{"formula": "Si2ON2", "sg": "Cmc21", "experiment": "volume = 11.82 Å³/atom (diffraction)", "xc": "HSEsol", "mean atomic volume [Å³/atom]": 11.8}
{"formula": "L12 AlZr₃", "experiment": "volume = 21.18 Å³/atom (diffraction)", "xc": "vdW-DF3-opt2", "mean atomic volume [Å³/atom]": 20.6}